DFT results

Compound  Symmetry  expt.  Method  Remark  Highest zone-center phonon frequency [cm-1]
BaAg2S2  P-3m1  -  DFT (r2SCAN)  without LO-TO splitting  255
HgO₃V  C2/m  -  r²SCAN+rVV10  without LO-TO splitting  946
CsHgScSe3  P21/m  -  r²SCAN+rVV10  without LO-TO splitting  259
wolframite InNbO₄  -  highest zone-centre phonon 817 cm⁻¹ (powder, Raman spectroscopy)  DFT (r2SCAN)  without LO-TO splitting  807
Na2Pd(CN)4  I41/a  -  hybrid DFT (HSE06)  without LO-TO splitting  2268
claudetite (As₂O₃)  -  highest zone-centre phonon 814 cm⁻¹ (Raman)  HSE06+D3  without LO-TO splitting  893
Rb2CaHf3O8  R-3m  -  DFT (r2SCAN)  without LO-TO splitting  626
KSbSr  P4/nmm  -  DFT (r2SCAN)  without LO-TO splitting  151
CaO₃Ti  R3̄  -  hybrid DFT (HSE06)  without LO-TO splitting  717
AgC₄N₃  P2₁/m  -  r²SCAN+D4  without LO-TO splitting  2286
AuCsSe₃  C2/c  highest zone-centre phonon 243 cm⁻¹ (powder, far-IR absorption)  r²SCAN+rVV10  without LO-TO splitting  238
CdZrO3  Pnma  -  r²SCAN+rVV10  without LO-TO splitting  759
Ca₂F₆Pb  Immm  -  hybrid DFT (HSE06)  without LO-TO splitting  361
AlO₄V  Fd3̄m  -  DFT (r2SCAN)  without LO-TO splitting  991
delta-NOTa  -  NOTa (P21/c): highest zone-centre phonon 835 cm⁻¹ (powder, Raman at ambient conditions)  DFT (r2SCAN)  without LO-TO splitting  793
Nb2O5  C2  Nb2O5 (H, P2/m): highest zone-centre phonon 995 cm⁻¹ (298 K)  DFT (r2SCAN)  without LO-TO splitting  989
HfLi₄Te₄  P2/m  -  DFT (r2SCAN)  without LO-TO splitting  377
CaGeO₄Zn  I4̄  -  DFT (r2SCAN)  without LO-TO splitting  759
Cs2PbCl2F2  I4/mmm  -  r²SCAN+rVV10  without LO-TO splitting  193
BO₅SiTb  P2₁/c  -  DFT (r2SCAN)  without LO-TO splitting  1128
NaCuThTeS2  Cmcm  -  DFT (r2SCAN)  without LO-TO splitting  276
NaTlCO3  C2/m  -  r²SCAN+rVV10  without LO-TO splitting  1437
Sr4Ga3Al3O12Te  P-43n  -  DFT (r2SCAN)  without LO-TO splitting  926
CsF₆NaPb  F4̄3m  -  DFT (r2SCAN)  without LO-TO splitting  512
SrAg2Sn2Te4  R-3m  -  r²SCAN+rVV10  without LO-TO splitting  149
BNaO₇P₂  P2/c  -  r²SCAN+rVV10  without LO-TO splitting  1311
H₄MgSr  Cmc2₁  -  DFT (r2SCAN)  without LO-TO splitting  1435
HgPSbTh  P3m1  -  hybrid DFT (HSE06)  without LO-TO splitting  280
Zr2N2S  P63/mmc  -  DFT (r2SCAN)  without LO-TO splitting  646
Cs4MoO5  I4  -  DFT (r2SCAN)  without LO-TO splitting  803
Ba₅O₆  I4mm  -  DFT (r2SCAN)  without LO-TO splitting  913
MgAlBO4  Pnma  -  hybrid DFT (HSE06)  without LO-TO splitting  1102